## rhombohedral Bi₂Te₃
HSE06+D3 results
remark: relaxed again to a volume 9% smaller than its try's
strongest infrared line in HSE06: 71 cm⁻¹
strength of the strongest infrared line in HSE06: 2555 km/mol per formula unit
strength per volume of all the infrared lines in HSE06: 18.64 km/mol per Å³
share of the strongest infrared line in the strength of all, in HSE06: 85 %
highest vibration at Γ, without the longitudinal shift, in HSE06: 154 cm⁻¹
measured: highest zone-centre phonon 133 cm⁻¹ (rhombohedral, 300 K, Raman)

## Ir₃Si₅ in P2₁/c, monoclinic
HSE06 hybrid DFT results
calculated band gap: 1.5 eV
measured: band gap 1.2 eV (monoclinic, 300 K)

## CuHg2InS4 in Pmn21
HSE06 hybrid DFT results
bulk modulus in HSE06: 62 GPa
shear modulus in HSE06: 22 GPa
Young's modulus in HSE06: 59 GPa

## Sc₈As₄Se₃ in C2/m, monoclinic
DFT (PBEsol) results
shear modulus: 53 GPa
Young's modulus: 130 GPa